PbZrO3 (lead(II) zirconate) in Amm2
functional: HSE06 hybrid DFT
theoretical minimum direct band gap: 4.006 eV
hole effective mass (harmonic mean over directions): 0.567 m0

Lu2ScAlO6 in C2/m
functional: SCAN
theoretical minimum direct band gap: 4.416 eV

C24H16S2 in P21
functional: SCC-DFTB+LJ (tight binding)
theoretical minimum direct band gap: 2.054 eV

Mg2TiSiN4 in Pmn2_1
functional: DD-RSH-CAM
theoretical minimum direct band gap: 5.134 eV

δ-gallium monoselenide
functional: HSE06+D3(BJ)
theoretical minimum direct band gap: 1.874 eV
lab value: GaSe (P63mc): band gap 3.5 eV (film, 1 layer, 77 K, scanning tunnelling spectroscopy)

B5H9 (pentaboron nonahydride) in I4mm
functional: DD-RSH-CAM
theoretical minimum direct band gap: 8.926 eV
median of the optical transition energies: 12.85 eV

Al3GaSe6 in Cm
functional: HSEsol
theoretical minimum direct band gap: 2.895 eV

PdS6Br2 in P-1, +1% uniaxial strain along [001], other dimensions held
functional: SCAN
theoretical minimum direct band gap: 1.292 eV

Mg3Cd2ZnS6 in P-4m2
functional: HSE06 hybrid DFT
theoretical minimum direct band gap: 3.316 eV
hole effective mass (harmonic mean over directions): 0.589 m0

Mg2AlBiO6 in R3, +1.6% biaxial strain in the (0001) plane, other dimensions held
functional: HSEsol
theoretical minimum direct band gap: 3.082 eV

CF2OS in P2_1/c, -0.75% biaxial strain in the (010) plane
functional: r²SCANh
theoretical minimum direct band gap: 4.674 eV

CuAgZnSiSe2Te2 in C2
functional: HSE06 hybrid DFT
theoretical minimum direct band gap: 0.968 eV

Sb2SeO6 in Ccce
functional: HSE12s
theoretical minimum direct band gap: 2.654 eV
median of the optical transition energies: 6.988 eV

Al5N3As2 in C2
functional: r2SCAN meta-GGA
theoretical minimum direct band gap: 1.628 eV

BaHgAsF in P4/nmm
functional: HSE06 hybrid DFT
theoretical minimum direct band gap: 0.266 eV

PdSBr in C2/m, +1.5% biaxial strain in the (001) plane
functional: evGW@r²SCAN
theoretical minimum direct band gap: 2.377 eV

SnC2O4 (tin oxalate) in C2/c, -1.5% biaxial strain in the (001) plane
functional: HSE06 hybrid DFT
theoretical minimum direct band gap: 3.725 eV

CdZrN2 in I4_1/amd, +0.5% uniaxial strain along [001]
functional: HSE06 hybrid DFT
theoretical minimum direct band gap: 2.681 eV
strain energy per atom: 0.092 meV atom⁻¹
σ (uniaxial, tension positive): 0.596 GPa

CsNa2P in Fm-3m
functional: QSGW
theoretical minimum direct band gap: 2.552 eV

Bi2O2Se (bismuth oxyselenide) in I4/mmm, -0.75% uniaxial strain along [100]
functional: LAK
theoretical minimum direct band gap: 1.716 eV

MoS3 (molybdenum(VI) sulfide) in P6_3
functional: PBE0
theoretical minimum direct band gap: 1.768 eV

Mg6TiO8 in Fm-3m, +1% uniaxial strain along [001]
functional: r2SCAN meta-GGA
theoretical minimum direct band gap: 4.176 eV

orthorhombic bismuth orthotantalate
functional: HSE06 hybrid DFT
theoretical minimum direct band gap: 4.463 eV
median of the optical transition energies: 7.500 eV
lab value: BiTaO4 (P-1): band gap 2.77 eV (powder, UV-visible diffuse reflectance)

BeSe in P63/mmc, at 8 GPa
functional: HISS
theoretical minimum direct band gap: 3.857 eV
hole effective mass (harmonic mean over directions): 0.370 m0
lab value: BeSe (zincblende, F-43m) at ambient pressure: smallest direct gap 5.5 eV (direct gap at zone centre)

Ge3Si in C2/m, +1.5% uniaxial strain along [100]
functional: HSE06@PBE
theoretical minimum direct band gap: 1.085 eV

C4H5N3O2 in P1, at 6 GPa
functional: r²SCAN+D3(BJ)
theoretical minimum direct band gap: 2.123 eV

C2H7N3O2 in P-1, -2.4% biaxial strain in the (010) plane
functional: optB88-vdW
theoretical minimum direct band gap: 3.751 eV

C4H4As8 in P2_1/c
functional: HSE06+D3(BJ)
theoretical minimum direct band gap: 1.144 eV

MgAg2F8 in I422
functional: GW (G0W0 from PBEsol)
theoretical minimum direct band gap: 3.931 eV
median of the optical transition energies: 7.101 eV

MgAl2GeO6 in R3
functional: r²SCANh
theoretical minimum direct band gap: 6.382 eV

P (elemental phosphorus) in R-3m
functional: HSE06+D3
theoretical minimum direct band gap: 4.083 eV
lab value: P (black phosphorus, Cmce): band gap 0.3 eV (bulk)

In6MoO12 in R-3
functional: GW (G0W0 from HSE06)
theoretical minimum direct band gap: 4.107 eV